Simulation summary

WMo2STe3Se2 (Cm), -1.5% (001) biaxial strain | r²SCAN+rVV10 | computed VBM–CBM gap 1.1 eV
Ga4SiO8 (C2/m), +1.5% (001) biaxial strain | HISS | computed VBM–CBM gap 5.6 eV
PdB2O4 (C2/c) | r²SCAN+rVV10 (remark: doubtful: the gap is so narrow that the bands may be crossed or inverted) | computed VBM–CBM gap 0.1 eV
HfSn2S4Se2 (P-3m1) | HISS | computed VBM–CBM gap 1.8 eV
TiGeO4 (Cmmm) | TPSSh | computed VBM–CBM gap 2.3 eV
anhydrous magnesium sulfate (Pmn2_1) | r²SCANh | computed VBM–CBM gap 7.7 eV
copper(II) metasilicate (Pmma), +3% strain along the [010] axis, no transverse cell relaxation | HSE06+D3(BJ) (remark: not the ground state) | computed VBM–CBM gap 3.8 eV; vs lab value: unstrained CuSiO3 (dehydrated dioptase, R-3): band gap = 3.52 eV (powder, 300 K, UV-VIS reflectance)
ordered Cu2MgSi0.5Ge0.5S4 (Pm) | AM05 | computed VBM–CBM gap 1.2 eV